When LiNb13O33 (space group C2/m) is calculated with HISS, the calculated smallest direct gap is 4.482 eV and the orientationally averaged effective hole mass (harmonic average) is 6.955 mₑ.

When Al5PAs4 (space group Imm2) is calculated with HSE03, the calculated smallest direct gap is 1.945 eV.

We ran hybrid DFT (HSE06) on hollandite TiO2 (space group I4/m) and found that its calculated smallest direct gap is 4.194 eV. Experiment gives TiO2 (anatase, I41/amd) a smallest direct gap of 3.5 eV.

We ran mBEEF on RbBaCl3 (space group R-3) (in the unit cell of RbPbCl3) and found that its calculated smallest direct gap is 6.159 eV.

When Ag2MoO4 (space group Fd-3m) is calculated with DFT (r2SCAN), the calculated smallest direct gap is 2.370 eV. Experimentally, it has an optical gap of 3.38 eV (the highest of five samples, the lowest being 3.30 eV, at an unstated temperature, by diffuse reflectance, on a powder).

We ran HISS on Cs2I3BrF2 (space group I4mm) and found that its calculated smallest direct gap is 3.235 eV.

When BaCaGeS4 (space group P21/m) ([100] axis strained uniaxially by -1%) is calculated with evGW0@PBEsol, the calculated smallest direct gap is 4.318 eV.

We ran LDA+U on La2O3 (space group P-3m1) (on the lattice of Pu2O3) and found that its calculated smallest direct gap is 3.754 eV. Measurements on La2O3 (C-form, Ia-3) find an optical gap of 5.6 eV (film, onset of strong absorption, UV absorption edge).

We ran TPSSh on Ba2Lu2O5 (space group Ima2) (biaxial ε∥ = +1.5%, (100) plane) and found that its calculated smallest direct gap is 3.516 eV.

When In3Al2P3Sb2 (space group Imm2) (ε = +1% along [100], all other strain components zero) is calculated with GW (G0W0@HSE06), the calculated smallest direct gap is 1.249 eV.

We ran B3PW91 on K3LuH2F4 (space group C2/m) (in the unit cell of K3ScH2F4) and found that its calculated smallest direct gap is 6.148 eV.

When H-type La2Si2O7 (space group P-1) (ε = +1.6% along [010], all other strain components zero) is calculated with DD-RSH-CAM, the calculated smallest direct gap is 8.539 eV.

When C16H10ZnN4O2 (space group P-1) ([100] axis strained uniaxially by +1.2%) is calculated with HSE06+D3, the calculated smallest direct gap is 3.542 eV, the energy relative to the unstrained structure is -0.054 meV atom⁻¹ and the uniaxial stress (tension positive) is 0.025 GPa.

We ran CAM-B3LYP on chalcopyrite MgSiAs2 (space group I-42d) (strained +1.5% in shear between [100] and [001]) and found that its calculated smallest direct gap is 4.459 eV and its median optical transition energy is 7.666 eV. Experiment gives unstrained MgSiAs2 (I-42d) an optical gap of 1.83 eV (at an unstated temperature).

When Zr2GeSiO8 (space group I-4) is calculated with DFT (PBEsol), the calculated smallest direct gap is 4.221 eV.

When Sn3GeSe8 (space group P-3m1) is calculated with HSE06+D3(BJ), the calculated smallest direct gap is 1.107 eV.